DFT results

* NaCaLuH6 in P-6, +0.8% biaxial strain in the (11-20) plane: DFT-PBEsol atomic volume 10.6 Å3/atom
* Sc5Ag4Cd in P4/mmm, No. 123: hybrid DFT (HSE06) atomic volume 20.6 Å3/atom
* FePd7 in Fm-3m, No. 225, (110) biaxial strain, ε = +2.25%: MEAM (force field) atomic volume 14.8 Å3/atom
* WNb2Pt in Amm2: DFT (r2SCAN) atomic volume 16.7 Å3/atom
* copper germanium telluride in Cm, No. 8: hybrid DFT (HSE06) atomic volume 27.2 Å3/atom
* InAl5P2As4 in P3m1, No. 156, at a pressure of 1.5 GPa: MS1 atomic volume 22.7 Å3/atom
* CoPd2PtTe6 in R-3, No. 148, at a pressure of 1 GPa: r²SCAN+rVV10 atomic volume 22.5 Å3/atom
* Cu6Fe2SnS8 in P-4m2: DFT-PBEsol (remark: not the ground state) atomic volume 17.1 Å3/atom [lab value: volume = 18.22 Å³/atom (diffraction)]
* mercury(II) sulfide in P42/mnm, No. 136: Stillinger-Weber (force field) atomic volume 27.1 Å3/atom [lab value: HgS (F-43m): volume = 25.05 Å³/atom (diffraction)]
* Zr6AuZn in Pm-3, No. 200: DFT-PBEsol atomic volume 20.0 Å3/atom
* Sc3Al3WO12 in R3: hybrid DFT (HSE06) atomic volume 10.4 Å3/atom
* Ag3Al5 in Cm, No. 8: HISS atomic volume 16.5 Å3/atom
* Hg2AgSb in Amm2, No. 38: PET-MAD-S 1.6 (machine-learned potential) (remark: doubtful) atomic volume 28.9 Å3/atom
* rock-salt yttrium(III) phosphide: MS2 atomic volume 22.8 Å3/atom [lab value: volume = 22.57 Å³/atom (diffraction)]
* La2Cr2CSi2 in I4/mmm, No. 139, at a pressure of 4 GPa: DFT (r2SCAN) atomic volume 17.5 Å3/atom
* Ni2MnSb in P42/mmc: DFT-PBEsol atomic volume 13.8 Å3/atom [lab value: Ni2MnSb (Fm-3m): volume = 13.50 Å³/atom (diffraction)]